Computed values

TlFeBr3 in Imma
functional: r2SCAN+U+rVV10
density ρ: 5.97 g cm⁻³
E_compound − E_competing phases: 53 meV/atom

Sr2MgPoO6 in R3
functional: r²SCAN
computed E_g^dir: 2.43 eV

ScCo3C in Pm-3m, cubic
functional: r²SCAN
density ρ: 6.90 g cm⁻³
E_compound − E_competing phases: 84 meV/atom
cohesive energy: 5.34 eV/atom
density of states at the Fermi level: 0.45 per eV per atom

CsAuBr2Cl in I4/mmm, tetragonal
functional: r2SCAN+rVV10
E_f: -1.1 eV/atom

Y4Cu3Al5 in C2/m, monoclinic
functional: r²SCAN
shear modulus: 54 GPa
Young's modulus (Y): 134 GPa

CsCoO2 in I-42d, tetragonal
functional: r2SCAN linear response, Monte Carlo
Néel temperature from linear-response theory: 585 K
experiment: CsCoO2 (Cmce): Néel temperature 423.7 K (by muon-spin relaxation)

Ca2Y3Si3 in P6_3/mcm, hexagonal
functional: r²SCAN
density ρ: 3.51 g cm⁻³
E_compound − E_competing phases: 31 meV/atom
cohesive energy: 4.49 eV/atom
density of states at the Fermi level: 0.12 per eV per atom

2H-LiNbSe2
functional: r2SCAN+rVV10
total magnetic moment per atom: 0.0 Bohr magnetons per atom

ilmenite-type NiMnO3
functional: r²SCAN
density ρ: 5.77 g cm⁻³
E_compound − E_competing phases: -59 meV/atom
cohesive energy: 5.03 eV/atom

TlCoCl3 in P63/mmc
functional: r2SCAN+U
volume: 25 A^3/atom

KLaSn in Pnma, orthorhombic
functional: r²SCAN
volume: 39 A^3/atom

calcite-type MgCO3
functional: r2SCAN0
E_f: -2.2 eV/atom
experiment: formation enthalpy -266 kcal/mol (298 K)